Computed values

[GFN1-xTB (tight binding)] Ga4P3Sb in Amm2: volume per atom = 23.9 Å^3/atom
[PBE] cubic perovskite RbZnF3 in Pm-3m: volume per atom = 14.7 Å^3/atom [lab value: RbZnF3 (P63/mmc): volume = 14.50 Å³/atom (diffraction)]
[rev-vdW-DF2] B6N5P in #187: volume per atom = 10.2 Å^3/atom
[SevenNet-l3i5 (machine-learned potential)] ordered Zr0.75Hf0.25S2 in #115: volume per atom = 21.2 Å^3/atom
[GFN1-xTB (tight binding)] SnGe in P63mc: volume per atom = 28.3 Å^3/atom
[LDA] TiNiSi4 in Amm2, at 4 GPa: volume per atom = 12.4 Å^3/atom
[PBE] 24R-SiC in #160, -1.2% strain applied along the [1-100] axis: volume per atom = 10.4 Å^3/atom [lab value: unstrained SiC (24-layer polytype, R3m): volume = 10.37 Å³/atom (diffraction)]
[PBE] Ti5NbC3N3 in P3m1, -1% uniaxial strain along [1-100]: volume per atom = 10.0 Å^3/atom